Computed values

| Crystal | Symmetry | Case | Method | Remark | Result | measured |
|---|---|---|---|---|---|---|
| CdMg4O5 | I-4m2 | -0.8% biaxial strain in the (001) plane | r²SCAN | - | ΔE vs. the undeformed cell 0.500 meV per atom; mean biaxial stress (tension positive) -0.730 GPa | - |
| Au4Al5Zn3 | No. 111 | - | GGA-PBE | - | cell volume per atom 18.7 A^3/atom | - |
| AgGaTi2O6 | No. 123 | - | GGA-PBEsol | - | lattice parameter a 3.845 Å; c lattice constant 7.511 Å; density ρ 5.522 g/cm³; average distance from each atom to its closest neighbor 2.038 Å | - |
| Sr3V2O8 | No. 166 | - | r²SCAN | without LO-TO splitting | highest-frequency Γ mode without LO–TO splitting 900 cm^-1 | - |
| TlAlF4 | No. 140 | biaxial ε∥ = +1.5%, (110) plane | GGA-PBEsol | - | harmonic mean of the directional hole effective masses 1.281 mₑ; ΔE vs. the undeformed cell 2.266 meV per atom; mean biaxial stress (tension positive) 1.933 GPa | - |
| RbIF2 | No. 166 | constrained to the CsIF2 lattice | PBE0 | - | calculated Eg (direct) 4.955 eV | - |
| InHgB2C2 | P-3m1 | - | r2SCAN+rVV10 | - | DOS within ~0.2 eV of EF 0.279 states/eV per atom | - |
| monoclinic HfO2 | - | - | RPBE | - | calculated Eg (direct) 4.190 eV | smallest direct gap = 5.61 eV (monoclinic, powder, 300 K, diffuse reflectance) |